Computed values

According to PET-OMat-S (machine-learned potential), GaAl4N2P3 (No. 119) ((001) biaxial strain, ε = +0.8%) (remark: without LO-TO splitting) has a highest-frequency Γ mode without LO–TO splitting of 570 cm-1.
At the PET-OMat-S (machine-learned potential) level, Ca3Ga6BiSb2 (No. 12) (remark: without LO-TO splitting) shows a highest-frequency Γ mode without LO–TO splitting of 193 cm-1.
According to r2SCAN, PbSi4C5 (No. 82) (remark: without LO-TO splitting) has a highest-frequency Γ mode without LO–TO splitting of 818 cm-1.
At the rVV10 level, vanadium(IV) sulfide (No. 194) (lattice parameters set to NbS2 values) (remark: without LO-TO splitting) shows a highest-frequency Γ mode without LO–TO splitting of 354 cm-1. Measurements on unstrained VS2 (P-3m1) find a highest zone-centre phonon of 390 cm⁻¹ (powder, 5 K, far-infrared absorption in a CsI pellet).
According to r2SCAN, CaSn2 (Cmcm) (remark: without LO-TO splitting) has a highest-frequency Γ mode without LO–TO splitting of 202 cm-1.
According to PBEsol, NbCrN (P4/nmm) (+3% shear strain between [100] and [001]) (remark: without LO-TO splitting) has a highest-frequency Γ mode without LO–TO splitting of 584 cm-1.
According to PBEsol, NiPt2Pd (No. 123) (remark: without LO-TO splitting) has a highest-frequency Γ mode without LO–TO splitting of 250 cm-1.
According to PBEsol, MoGeO2 (No. 12) ((010) biaxial strain, ε = -1%) (remark: doubtful; without LO-TO splitting) has a highest-frequency Γ mode without LO–TO splitting of 604 cm-1.
At the PBEsol level, Zn5Ag (No. 123) (remark: without LO-TO splitting) shows a highest-frequency Γ mode without LO–TO splitting of 183 cm-1.
At the PET-OMAD-S (machine-learned potential) level, MgCdTe2 (No. 122) (remark: without LO-TO splitting) shows a highest-frequency Γ mode without LO–TO splitting of 251 cm-1.
According to PBEsol, chalcopyrite copper aluminum selenide (remark: without LO-TO splitting) has a highest-frequency Γ mode without LO–TO splitting of 360 cm-1.
At the r2SCAN level, MgCuP (F-43m) (remark: without LO-TO splitting) shows a highest-frequency Γ mode without LO–TO splitting of 334 cm-1.
According to PET-OMAD-S (machine-learned potential), Au5Pt (No. 123) (remark: without LO-TO splitting) has a highest-frequency Γ mode without LO–TO splitting of 162 cm-1.
According to HSE06, ZrRhAu2 (No. 123) (remark: without LO-TO splitting) has a highest-frequency Γ mode without LO–TO splitting of 181 cm-1.
At the PET-OMat-S (machine-learned potential) level, Li5AgCu4 (No. 65) (remark: without LO-TO splitting) shows a highest-frequency Γ mode without LO–TO splitting of 438 cm-1.
According to PBEsol, FeSi2 (P4/mmm) (+2% uniaxial strain along [001], other dimensions held) (remark: without LO-TO splitting) has a highest-frequency Γ mode without LO–TO splitting of 514 cm-1.
According to r2SCAN, PdAg5 (Cmmm) (remark: without LO-TO splitting) has a highest-frequency Γ mode without LO–TO splitting of 174 cm-1.
At the PBEsol level, Na2ZnGeS3Te (Cm) (on the lattice of Ag2ZnGeS3Te) (remark: without LO-TO splitting) shows a highest-frequency Γ mode without LO–TO splitting of 399 cm-1.
According to HSE06, thortveitite-type indium pyrosilicate (under uniaxial strain of -2% in the [001] direction) (remark: without LO-TO splitting) has a highest-frequency Γ mode without LO–TO splitting of 1165 cm-1. Experimentally, unstrained In2Si2O7 (C2/m) has a highest zone-centre phonon of 1175 cm⁻¹ (infrared spectroscopy).
According to PET-OMat-S (machine-learned potential), Sr3Ca3CoCu2Al3 (No. 8) (external pressure of 1 GPa) (remark: without LO-TO splitting) has a highest-frequency Γ mode without LO–TO splitting of 310 cm-1.
At the r2SCAN level, CuAu2 (No. 12) (remark: without LO-TO splitting) shows a highest-frequency Γ mode without LO–TO splitting of 168 cm-1.
At the PET-OMAD-S (machine-learned potential) level, Ti2ZnGe3 (Amm2) (+1% biaxial strain in the (100) plane) (remark: without LO-TO splitting) shows a highest-frequency Γ mode without LO–TO splitting of 304 cm-1.
At the r2SCAN level, GeSi7 (No. 8) ((001) biaxial strain, ε = -1.6%) (remark: without LO-TO splitting) shows a highest-frequency Γ mode without LO–TO splitting of 524 cm-1.
According to r2SCAN+D3(BJ)-ATM, copper aluminium disulphide (No. 194) (under uniaxial strain of +2.4% in the [11-20] direction) (remark: without LO-TO splitting) has a highest-frequency Γ mode without LO–TO splitting of 503 cm-1. When unstrained CuAlS2 (I-42d) is measured, the highest zone-centre phonon is 446 cm⁻¹ (single crystal, 300 K, Raman scattering).
According to HISS, BaScAl (P4/nmm) (remark: without LO-TO splitting) has a highest-frequency Γ mode without LO–TO splitting of 244 cm-1.
According to GFN1-xTB (tight binding), In3Ga2Al2P7 (No. 119) (remark: without LO-TO splitting) has a highest-frequency Γ mode without LO–TO splitting of 387 cm-1.
At the PBEsol level, PbTi2SnO6 (No. 38) ((001) biaxial strain, ε = +2.4%) (remark: without LO-TO splitting) shows a highest-frequency Γ mode without LO–TO splitting of 813 cm-1.
According to r2SCAN, Cd4SSe3 (P3m1) (remark: without LO-TO splitting) has a highest-frequency Γ mode without LO–TO splitting of 273 cm-1.
At the r2SCAN level, Zr2InN MAX phase (under uniaxial strain of +1.5% in the [0001] direction) (remark: without LO-TO splitting) shows a highest-frequency Γ mode without LO–TO splitting of 505 cm-1.
According to SevenNet-0 (machine-learned potential), SrCrGe (No. 129) (remark: not the ground state; without LO-TO splitting) has a highest-frequency Γ mode without LO–TO splitting of 222 cm-1.
According to SevenNet-0 (machine-learned potential), BaAu2Ga2 (No. 139) (remark: without LO-TO splitting) has a highest-frequency Γ mode without LO–TO splitting of 125 cm-1.
At the HSE06 level, AZTS (No. 82) (remark: without LO-TO splitting) shows a highest-frequency Γ mode without LO–TO splitting of 346 cm-1.